When NaRa2ReO6 [Fm-3m] is calculated with DSH, the calculated lowest direct bandgap is 4.236 eV.

When AgGaTe<sub>2</sub> [Amm2, No. 38] (-2.4% [010] uniaxial strain) is calculated with PET-MAD-S 1.6 (machine-learned potential), the volume per atom is 31.1 Å3/atom. In experiments on unstrained AgGaTe2 (I-42d), the volume is 29.51 Å³/atom (diffraction).

When AgCo4Ni3 [C2/m] is calculated with r2SCAN, the average distance from the Ag site to its 12 nearest neighbors is 2.591 Å.

When PbSn<sub>2</sub>ZnTe<sub>4</sub> [P2/m, No. 10] is calculated with N12, the mean density of states in a window of roughly ±0.2 eV centred on E<sub>F</sub> is 0.192 states/eV per atom.

We ran r2SCAN on CaMgSn2P4 [I-4] and found that its CBM effective mass is 0.20 m0.

We ran SevenNet-0 (machine-learned potential) on Nb2Ti4Mo3 [P-3m1] (remark: doubtful: it relaxed to a cell whose proportions differ from the given one's by over 8%) and found that its ΔE<sub>f</sub> is -0.24 eV atom⁻¹.

When Mo<sub>2</sub>CrPtN [P4/mmm, No. 123] is calculated with MACE-MPA-0 (machine-learned potential), the volume per atom is 13.1 Å3/atom.

When PbFCl-type LaSF is calculated with G0W0+BSE, the reflectance (589 nm) is 16.21 % and the refractive index n (λ = 589 nm) is 2.348. In experiments on LaSF (P4/nmm), the refractive index is 2.06 (at 589 nm, middle principal value).

When AgCuHgSiS<sub>4</sub> [I-4, No. 82] is calculated with HSE06, the volume per atom is 20.9 Å3/atom.

When NpAlGa [P6/mmm, No. 191] (under biaxial strain of +2.4% in the (0001) plane) is calculated with PBEsol (remark: doubtful), the strain-induced change in total energy is 10.87 meV per atom.

When Cu<sub>3</sub>SbTe<sub>4</sub> [Pmm2, No. 25] (ordered variant in Amm2) is calculated with v2-sregTM, the mean density of states in a window of roughly ±0.4 eV centred on E<sub>F</sub> is 0.467 states/eV per atom.

When L12 TiPt<sub>3</sub> (-3% [110] uniaxial strain) is calculated with WC (remark: doubtful), the mean density of states in a window of roughly ±0.2 eV centred on E<sub>F</sub> is 0.485 states/eV per atom.